Simulation summary

## ZrS2 (P63mc), -0.5% biaxial strain in the (0001) plane
rev-vdW-DF2 results
volume: 22.5 Å³ per atom

## TiIrCo4 (F-43m), +1.2% uniaxial strain along [001]
PET-OMat-S (machine-learned potential) results
volume: 12.3 Å³ per atom

## FePtPd₂ (P3m1), spins parallel
DFT (PBEsol) results
volume: 14.0 Å³ per atom

## Zr₂IrRu₃ (R-3m), +1.5% biaxial strain in the (0001) plane
rMS-RPBEl results
volume: 16.7 Å³ per atom

## Nb₅Sn₃C (P6₃/mcm)
SevenNet-0 (machine-learned potential) results
volume: 18.0 Å³ per atom

## HP1-SiS2 (P21/c), -3.6% uniaxial strain along [001]
BEEF-vdW results
volume: 24.9 Å³ per atom
experimental value: unstrained SiS2 (I-42d): volume = 21.34 Å³/atom (diffraction)

## Hf₅Co (Cmmm)
MACE-MPA-0 (machine-learned potential) results
volume: 19.9 Å³ per atom

## NaAgBaFeV2O8 (P3m1)
r2SCAN meta-GGA results
volume: 12.9 Å³ per atom

## InGeP (P3m1), -0.75% biaxial strain in the (0001) plane
PET-OMat-S (machine-learned potential) results
volume: 25.4 Å³ per atom

## Pt₃S₃TeSe₂ (Cm), -0.8% biaxial strain in the (001) plane
DFT (PBEsol) results
volume: 19.9 Å³ per atom

## C₁₂H₂₄MnN₆O₂S₄ (P2₁/c), at 4 GPa
rVV10 results
remark: doubtful: the cell isn't fully relaxed
volume: 8.9 Å³ per atom
experimental value: C12H24MnN6O2S4 (P21/c) at ambient pressure: volume = 10.80 Å³/atom (200 K, diffraction)

## In₅AlP₅Sb (Pmm2), -1% uniaxial strain along [100]
GFN1-xTB (tight binding) results
volume: 26.4 Å³ per atom

## Pb₄H₆Cl₁₀Si₄ (P-1)
DFT-LDA results
volume: 22.6 Å³ per atom

## La₂O₃ (lanthanum oxide) (Pnma)
DFT (PBEsol) results
volume: 15.4 Å³ per atom
experimental value: La2O3 (Ia-3): volume = 18.62 Å³/atom (diffraction)

## MoCl3 (Pm-3m)
PET-OMAD-S (machine-learned potential) results
volume: 26.3 Å³ per atom
experimental value: MoCl3 (C2/c): volume = 22.32 Å³/atom (diffraction)

## ErZrCo2 (P4/mmm)
MACE-MPA-0 (machine-learned potential) results
volume: 17.2 Å³ per atom